DFT results

sodium platinum hydride Na$_{2}$PtH$_{4}$ (I4/mmm) by DFT-PBE → volume per atom 13.3 A^3/atom [measured: volume 13.49 Å³/atom (diffraction)]
β-Si$_{3}$N$_{4}$ (P6$_{3}$/m), N-site S (site 1 of 2), 1 out of 16 by TPSS → calculated width of the largest electronic gap close to E$_{F}$ 3.425 eV, calculated E$_{LUMO}$ − E$_{HOMO}$ 0.000 eV [measured: undoped Si3N4 (amorphous): band gap 5.0 eV (stoichiometric)]
β-Sn(110) slab, t$_{film}$ = 8.2 Å by RPBE → surface energy 0.41 J m-2 [measured: Sn (I41/amd): mean surface energy 0.685 J/m² (in Sn vapour, wire stretching)]
Nb$_{2}$CN(100) slab (Imm2), t$_{film}$ = 9.0 Å by DFT-PBE → workfunction 3.93 eV